{"compound": "Na4GaI3Cl2", "space_group": "Cm", "method": "PET-MAD-S 1.6 (machine-learned potential)", "ΔE_f [eV/atom]": -1.5}
{"compound": "RhAl3", "space_group": "Pm-3n", "method": "PBEsol", "remark": "without LO-TO splitting", "ω_max(Γ) [cm-1]": 576}
{"compound": "La2Mn2O3S2", "space_group": "I4/mmm", "method": "HSE06", "V/N [Å³ per atom]": 17}
{"compound": "V", "space_group": "Im-3m", "system": "-1.5% uniaxial strain along [111]", "expt.": "unstrained V (Im-3m): plasma energy 4.92 eV (from infrared Drude fit, optical), plasma energy 5.16 eV (Drude fit by eye to infrared optical constants)", "method": "BLYP", "average v_F [10⁵ m/s]": 3.738, "direction-averaged Drude plasma frequency [eV]": 7.948, "unscreened plasma energy in the basal plane [eV]": 7.927, "intraband plasma frequency ω_p (E ∥ c) [eV]": 7.991, "orientation-averaged ρλ product [10⁻¹⁶ Ω m²]": 3.508, "ab-plane ρ × λ [10⁻¹⁶ Ω m²]": 3.500}
{"compound": "Cd5HgS4Te2", "space_group": "P3m1", "method": "r2SCAN", "remark": "without LO-TO splitting", "ω_max(Γ) [cm-1]": 287}
{"compound": "NaAgS", "space_group": "Cmme", "method": "DD-RSH-CAM", "calculated energy band gap [eV]": 3.9}
{"compound": "RuAl7", "space_group": "Pmmm", "method": "r²SCAN+SOC", "V/N [Å³ per atom]": 15}
{"compound": "4H-SnS2", "space_group": "P63mc", "expt.": "band gap 2.22 eV (4-layer polytype, optical absorption)", "method": "HSE06", "calculated energy band gap [eV]": 1.8}
{"compound": "CsTlSiCl5Br", "space_group": "Imm2", "method": "PBEsol", "V/N [Å³ per atom]": 28}
{"compound": "ordered In0.5Ga0.5As", "space_group": "Cm", "system": "biaxially strained by +1.5% in the (001) plane, cell otherwise fixed", "expt.": "In0.5Ga0.5As (alloy, F-43m): band gap 0.72 eV (polycrystal, 300 K, direct, n = 5e16 to 2.5e18 cm-3, photoconductivity)", "method": "HSE06", "calculated energy band gap [eV]": 0.5}
{"compound": "ordered Ge0.5Si2.5C", "space_group": "Pmm2", "system": "uniaxial strain ∥ [100]: +3.6%, transverse dimensions constant", "method": "HISS", "strain energy per atom [meV per atom]": 16.81, "σ (uniaxial, tension positive) [GPa]": 9.885}
{"compound": "rhombohedral graphite (C)", "system": "under 4 GPa", "expt.": "C (diamond, Fd-3m) at ambient pressure: band gap 5.48 eV (CVD)", "method": "GFN1-xTB (tight binding)", "calculated energy band gap [eV]": 0.0}
{"compound": "CsMg4As3", "space_group": "P4/mmm", "method": "LDA", "orientationally averaged effective hole mass (harmonic average) [m_e]": 0.382}
{"compound": "ordered W0.5Mo0.5Se2", "space_group": "Cm", "system": "under 4 GPa", "method": "rVV10", "lowest zone-centre optic mode frequency (negative when imaginary) [cm-1]": 98.24}
{"compound": "SOCl2", "space_group": "P2_1/m", "system": "under 4 GPa", "method": "rVV10", "V/N [Å³ per atom]": 19}
{"compound": "HfTa3CN3", "space_group": "Pm-3m", "method": "PBEsol", "remark": "without LO-TO splitting", "ω_max(Γ) [cm-1]": 589}
{"compound": "Al2PSb", "space_group": "P3m1", "system": "at 4 GPa", "method": "LDA", "calculated energy band gap [eV]": 0.3}
{"compound": "ordered Mg0.5Zn0.5Se0.75Te0.25", "space_group": "R3m", "method": "PET-OMAD-S (machine-learned potential)", "remark": "without LO-TO splitting", "ω_max(Γ) [cm-1]": 303}
{"compound": "MoP2", "space_group": "C2/m", "system": "under 12 GPa", "method": "SCAN+rVV10", "density of states N(E) averaged over approximately E_F ± 0.2 eV [states/eV per atom]": 0.166}
{"compound": "Th2NSbO", "space_group": "P3m1", "method": "PBEsol", "remark": "without LO-TO splitting", "ω_max(Γ) [cm-1]": 479}
{"compound": "YSc2AlN4", "space_group": "Cmmm", "method": "v2-sregTM", "calculated energy band gap [eV]": 0.3}
{"compound": "Y3AlSb4", "space_group": "R3m", "method": "MS-PBEl", "electron band mass [m_e]": 0.14}
{"compound": "ordered Li0.5Na0.5NbSe3", "space_group": "Pmm2", "method": "PBEsol", "mass density [g/cc]": 4.227, "mean NN distance [Å]": 2.521, "unit-cell parameter a [Å]": 4.939, "b lattice parameter [Å]": 9.580, "c-axis lattice parameter [Å]": 5.725, "mean first-shell distance ⟨R⟩ for the Se site [Å]": 2.533}
{"compound": "Pb2ZnSSe2", "space_group": "Imm2", "method": "PET-MAD-S 1.6 (machine-learned potential)", "remark": "without LO-TO splitting", "ω_max(Γ) [cm-1]": 203}
{"compound": "Hf2GaSb3", "space_group": "P-4m2", "system": "under 3 GPa", "method": "vdW-DF3-opt1", "V/N [Å³ per atom]": 21}
{"compound": "Zr2N", "space_group": "P-31m", "method": "r²SCAN+D3(BJ)", "ΔE_f [eV/atom]": -1.4}
{"compound": "Ba2Sr2Ti2Se5S3", "space_group": "P1", "method": "PBEsol", "electron band mass [m_e]": 1.10}
{"compound": "ordered Mg0.25Hg0.75S", "space_group": "P3m1", "system": "[1-100]–[0001] shear strain: +6.75%", "method": "PBEsol0", "calculated lowest direct bandgap [eV]": 1.524}
{"compound": "Ag2CdSnTe4", "space_group": "I-42m", "method": "HSE06", "V/N [Å³ per atom]": 34}
{"compound": "NbS2Br2", "space_group": "P-1", "method": "rVV10", "lowest zone-centre optic mode frequency (negative when imaginary) [cm-1]": 67.93}
{"compound": "Ti2Li", "space_group": "I4/mmm", "method": "OFR2", "ΔE_f [eV/atom]": 0.2}
{"compound": "InAl5P3Sb3", "space_group": "P3m1", "method": "PBEsol", "V/N [Å³ per atom]": 25}